Calculated properties

PET-OMat-S (machine-learned potential) run on HgO [P63mc] (remark: without LO-TO splitting) finished: ω_max(Γ) = 370 1/cm
r²SCAN+SOC run on ZrPd [P4/nmm] finished: density of states within about 0.2 eV of the Fermi energy = 0.768 states/eV per atom
PET-MAD-S 1.6 (machine-learned potential) run on TiPtSi [F-43m], +1% biaxial strain in the (001) plane finished: E(ε) − E(0) = 2.251 meV atom⁻¹, direction-averaged in-plane stress σ_ip (positive for tension) = 2.215 GPa
r²SCAN+D3(BJ) run on BeZnI3Br [P1] finished: V/N = 35.0 A^3/atom
MN12-SX run on Cu2GaAlTe2Se2 [C2] finished: computed lowest direct band-gap energy E_dir = 1.554 eV
PET-OMAD-S (machine-learned potential) run on AuInSn [P63mc] finished: V/N = 23.7 A^3/atom
DFT (PBEsol) run on Ba2TlSbO6 [I4/m] finished: conduction-band effective mass = 0.36 m_0
DFT (PBEsol) run on CsAuO2 [Cmcm] finished: E_form = -0.86 eV/atom
r2SCAN meta-GGA run on Ca3GeO [Imma] finished: computed band gap = 0.39 eV; vs measured: optical gap = 0.8 eV (from a Tauc plot for a direct gap, at room temperature, by diffuse reflectance, on a pressed powder)
PET-OMAD-S (machine-learned potential) run on In2Al3P5 [I-4m2] finished: E_form = -0.41 eV/atom
PET-MAD-S 1.6 (machine-learned potential) run on MgHgSe2 [P21/m] finished: Tr(κ_L)/3 at 300 K = 1.400 W/(m K), isotopically pure lattice thermal conductivity κ_pure at 300 K, averaged over x, y and z = 1.411 W/(m K)
PET-OMAD-S (machine-learned potential) run on Na2HfCl4Br2 [I4/m] finished: E_form = -1.76 eV/atom
r2SCAN meta-GGA run on In3YSb2Se6 [Cm] (remark: without LO-TO splitting) finished: ω_max(Γ) = 195 1/cm
DFT (PBEsol) run on HfTiOS [P63mc] finished: density of states within about 0.2 eV of the Fermi energy = 0.446 states/eV per atom, G_VRH = 89.72 GPa, modulus of elasticity (Hill average) = 232.4 GPa, second-order elastic constant C11 = 279.4 GPa, second-order elastic constant C12 = 130.8 GPa, second-order elastic constant C13 = 147.3 GPa
rev-vdW-DF2 run on SrLi2GeS2Se2 [C2], -2% biaxial strain in the (001) plane finished: E(ε) − E(0) = 4.874 meV atom⁻¹, direction-averaged in-plane stress σ_ip (positive for tension) = -1.741 GPa
PET-OMat-S (machine-learned potential) run on Co4GaSn3 [Pmmm] finished: bulk modulus K = 128 GPa